Sr7BeMn16F48 in P31m; DFT-HSE06; calculated E_gap 4.5 eV
BiHf4Zr3O16(001) in P1; DFT-r2SCAN; surface energy γ 1.2 J/m^2
PtTiS4 in P3m1; r2SCAN+rVV10; mean atomic volume 20 Å3/atom
MnAs2O4 in P2_1/c; r2SCAN+U; enthalpy of formation -1.6 eV atom⁻¹
Ba2La2Zn13 in I4/mmm; r2SCAN+rVV10; enthalpy of formation -0.3 eV atom⁻¹
Na12CaO7(11-20) in R-3; band alignment in G0W0 (on r2SCAN's bands); G0W0 ionization potential of the most stable surface 4.26 eV; G0W0 electron affinity 0.27 eV
MgAs(010) in Pbca; DFT-r2SCAN; surface energy γ 0.7 J/m^2
orthorhombic perovskite calcium hafnium oxide; HSEsol; calculated E_gap 6.1 eV
pyrochlore yttrium hafnate(331) in Fd-3m; r2SCAN+rVV10; surface energy γ 1.5 J/m^2
alpha-lithium aluminium oxide in R-3m; DFT-r2SCAN; mean atomic volume 8 Å3/atom; vs expt.: LiAlO2 (P41212): volume = 10.52 Å³/atom (diffraction)
Ba24HgHf5O34(O2) in P1, (1-11)-oriented surface; DFT-r2SCAN; surface energy γ 0.7 J/m^2
ordered Cd0.5Zn0.5F2 in I4_1/a; DFT-r2SCAN; total magnetic moment per atom 0.0 Bohr magnetons per atom
ScSF in P42/mmc, (100) surface; DFT-r2SCAN; surface energy γ 0.8 J/m^2
Hg3(BF4)AsTe in P3m1; r2SCAN+rVV10; enthalpy of formation -1.6 eV atom⁻¹
LiInSeS in Pmc2_1; DFT-r2SCAN; total magnetic moment per atom 0.0 Bohr magnetons per atom
LiMgTiSbO6 in R3; DFT-r2SCAN; enthalpy of formation -2.5 eV atom⁻¹
cadmium pyrovanadate(211) in Fd-3m; r2SCAN+U (remark: perhaps lowered by a distortion); surface energy γ 0.7 J/m^2
La4Cu2WO8Se2 in Ccce; DFT-r2SCAN; compression modulus 91 GPa
LiAlGe2P4 in I-4; DFT-r2SCAN; mean atomic volume 20 Å3/atom
AgTi12B6O6N6 in P-62m; DFT-r2SCAN; mean atomic volume 10 Å3/atom
ordered Ba0.25Ca5.75ZrO8 in Cmmm; r2SCAN0; enthalpy of formation -3.3 eV atom⁻¹
ReIr7 in Fm-3m, dilute Cu impurity; DFT-r2SCAN; enthalpy of dissolution per Cu atom -1.16 eV; dissolution energy of copper at saturation -1.16 eV; Cu solute misfit volume ΔV -2.1 Å3; enthalpy of solution at saturation relative to that from the pure element 0.00 eV
Co9ZnGe2 in P63/mmc; DFT-r2SCAN; ρ 8.99 g/cm^3; decomposition energy (negative if stable) 89 meV per atom; E_coh per atom 4.27 eV atom⁻¹; electronic density of states at the Fermi level N(EF) 0.48 per eV per atom
Mn2GeO4 in Pnma; r2SCAN+U; compression modulus 121 GPa; vs expt.: bulk modulus = 123 GPa (olivine, powder, 300 K, high-pressure synchrotron x-ray diffraction)
diboron trioxide in Ia-3; DFT-HSE06; calculated E_gap 7.2 eV; vs expt.: B2O3 (α, hexagonal, P3121): band gap = 9.0 eV
Hg13Se2 in C2/m; r2SCAN, with faces that a learned potential relaxed and DFT didn't; energy of formation of a 5 nm nanocrystal based on surface slabs optimised with an ML potential instead of DFT 0.069 eV atom⁻¹
KNaBa4As2O in I4/mcm; r2SCAN+rVV10; calculated E_gap 0.4 eV
Li2BaMg2SiTe2 in R-3m; DD-r2SCANH with spin-orbit coupling; difference between the lowest direct and fundamental band gaps (E_dir − Eg) in DD-r2SCANH 0.74 eV
Ti2TaP6SeO24 in R3; r2SCANh; mean atomic volume 13 Å3/atom
PbZr3N2 in P-6m2; DFT-r2SCAN; ρ 8.82 g/cm^3; E_coh per atom 6.17 eV atom⁻¹; electronic density of states at the Fermi level N(EF) 0.228 per eV per atom
K2ZnP2O7 in P42/mnm; DFT-r2SCAN; compression modulus 52 GPa
BaPa2P4 in I-42d; DFT-PBEsol; ρ 7.81 g/cm^3; decomposition energy (negative if stable) 134 meV per atom; electronic density of states at the Fermi level N(EF) 0.15 per eV per atom